perovskite BaUO3 (space group Pnma, #62) by r²SCAN+rVV10 (remark: the magnetic order is undecided) => net magnetic moment μ 0.40 μB per atom
melilite-type La2Be2GeO7 by r2SCAN meta-GGA => net magnetic moment μ 0.00 μB per atom
orthorhombic intermetallic Nb3Al (space group Cmcm, #63) by r2SCAN meta-GGA => net magnetic moment μ 0.00 μB per atom
trigonal Ba3P6O6N8 (space group P-3, #147) by r²SCAN+rVV10 => net magnetic moment μ 0.00 μB per atom
rhombohedral scandium hafnium nitride (Sc5Hf3N8) (space group R-3m, #166) by r²SCAN+rVV10 => net magnetic moment μ 0.00 μB per atom
hexagonal europium platinum boride (Eu3Pt13B2) (space group P6/mmm, #191) by r²SCAN+rVV10 (remark: the magnetic order is undecided) => net magnetic moment μ 1.09 μB per atom
tetragonal silver zinc indium sulfide (AgZn2InS4) (space group I-42m, #121) by r²SCAN+rVV10 => net magnetic moment μ 0.00 μB per atom
B6C (space group R-3m) by r2SCAN meta-GGA => net magnetic moment μ 0.00 μB per atom
TiPtAl (space group P63/mmc) by DFT (PBEsol) => net magnetic moment μ 0.00 μB per atom
monoclinic CoSb2 (space group P21/c) by r2SCAN meta-GGA => net magnetic moment μ 0.00 μB per atom
rhombohedral zirconium oxide (Zr3O2) (space group R-3c, #167) by DFT (PBEsol) => net magnetic moment μ 0.00 μB per atom
Ti4O5 (space group I4/m) by r2SCAN meta-GGA => net magnetic moment μ 0.00 μB per atom
CuGe2P3 (space group Cc) by r2SCAN meta-GGA => net magnetic moment μ 0.00 μB per atom
monoclinic intermetallic Eu2MgGa3 (space group Cm, #8) by r2SCAN meta-GGA => net magnetic moment μ 0.00 μB per atom
Ba2MnSe3 (space group Pnma) by r²SCAN+rVV10 => net magnetic moment μ 0.00 μB per atom
Rb3TaSe4 (space group Pnma) by r²SCAN+rVV10 => net magnetic moment μ 0.00 μB per atom
orthorhombic LaGaOSe2 (space group Pca21, #29) by r²SCAN+rVV10 => net magnetic moment μ 0.00 μB per atom
tetragonal intermetallic TiBi4 (space group P4/mcc, #124) by r²SCAN+rVV10 => net magnetic moment μ 0.00 μB per atom
triclinic intermetallic Mn4GaAl (space group P-1, #2) by r2SCAN meta-GGA => net magnetic moment μ 0.00 μB per atom
orthorhombic CuC4H4O4·H2O (space group Pmn21, #31) by r²SCAN+U+rVV10 (remark: the magnetic order is undecided) => net magnetic moment μ 0.06 μB per atom
trigonal SnGe3O8 (space group P3221, #154) by r2SCAN meta-GGA => net magnetic moment μ 0.00 μB per atom
La2SnTe (space group C2/c) by r2SCAN meta-GGA => net magnetic moment μ 0.00 μB per atom
chalcopyrite BeSiSb2 by HSEsol => net magnetic moment μ 0.00 μB per atom
Ta4CoGe (space group P4/mcc) by r2SCAN meta-GGA => net magnetic moment μ 0.00 μB per atom
hexagonal tantalum selenide (Ta3Se4) (space group P63/m, #176) by r2SCAN meta-GGA => net magnetic moment μ 0.00 μB per atom
YZr3O (space group Pm-3m) by r2SCAN meta-GGA => net magnetic moment μ 0.00 μB per atom
rhombohedral lithium tantalum niobium oxide (Li4Ta3NbO12) (space group R3, #146) by r²SCAN+rVV10 => net magnetic moment μ 0.00 μB per atom
LuCo4In (space group F-43m) by r2SCAN meta-GGA => net magnetic moment μ 1.07 μB per atom [lab value: saturation moment per atom 0.5717 μB (single crystal, 5 K, SQUID magnetometry)]
orthorhombic strontium silver tin sulfide (SrAg2SnS4) (space group I222, #23) by r2SCAN meta-GGA => net magnetic moment μ 0.00 μB per atom
monoclinic Ag4CdSi2S7 (space group Cc, #9) by HSE06 hybrid DFT => net magnetic moment μ 0.00 μB per atom
hexagonal intermetallic YCuIn (space group P-62m, #189) by r2SCAN meta-GGA => net magnetic moment μ 0.00 μB per atom
trigonal intermetallic LiY3Zn2 (space group P-3m1, #164) by r2SCAN meta-GGA => net magnetic moment μ 0.00 μB per atom